Calculated properties

| Formula | Space group | Case | experiment | Method | Result |
|---|---|---|---|---|---|
| MgCu3 | Pm-3m | - | - | r2SCAN meta-GGA | width of the photon-energy interval showing hyperbolic behaviour 0.00 eV; chroma C* 21; L* colour parameter 83; a* (redness/greenness) 16; b* 13; minimum plasma frequency over polarization directions 8.83 eV |
| cesium metatitanate (Cs2TiO3) | Cmce | - | - | r2SCAN meta-GGA | mean atomic volume 22.7 Å^3/atom |
| Li3Se4 | P-1 | - | - | r²SCAN+rVV10 | mean atomic volume 21.7 Å^3/atom |
| RbSi3As3 | Pmn2_1 | - | - | r²SCAN+rVV10 | G 18 GPa; E 45 GPa |
| CsSnBi | P-4m2 | - | - | r2SCAN meta-GGA | phonon thermal conductivity κph in the direction where it is highest, from the Boltzmann equation with r2SCAN at 300 K 0.22 W/(m K) |
| ordered Hf1.5Zr1.5N4 | Pmmn | temperature: 300 | - | Boltzmann equation in r²SCAN | BTE-calculated mean phonon thermal conductivity κph at 300 K using the r²SCAN functional 8.65 W/(m K); lattice thermal conductivity along the least conductive direction at 300 K (r2SCAN) 5.42 W/(m K); r2SCAN anisotropy ratio (max/min) of the lattice thermal conductivity κL at 300 K 2.7; mean relative phonon linewidth at 300 K (r2SCAN) 2.0 %; ratio of coherence conductivity κc to total lattice thermal conductivity κL at 300 K (BTE with the r2SCAN functional) 7.48 % |
| BeGeN2 | Pmc2_1 | - | band gap 4.9 eV (powder, diffuse reflectance) | evGW0 from r²SCAN | minimum direct band gap (evGW0) 5.51 eV |
| MoAlP | Fdd2 | - | - | r2SCAN meta-GGA | mean atomic volume 13.7 Å^3/atom |
| LiCaBr3Cl2 | P2_1 | - | - | HSEsol | E_form -1.55 eV per atom |
| AgTe3 | Im-3m | - | - | r²SCAN+rVV10 | bulk modulus K 60 GPa |
| monoclinic copper monoxide | - | double counting: following, kelvin: 600 | - | r²SCAN+DMFT at 600 K | DMFT magnetic-ion character of the band-edge states (lesser of the two edge values, 0 if there is no gap or a broad band defines it) 47 % |
| CaMnAlF7 | P2/m | - | - | GGA-PBEsol | magnetization M 0.00 μ_B/atom |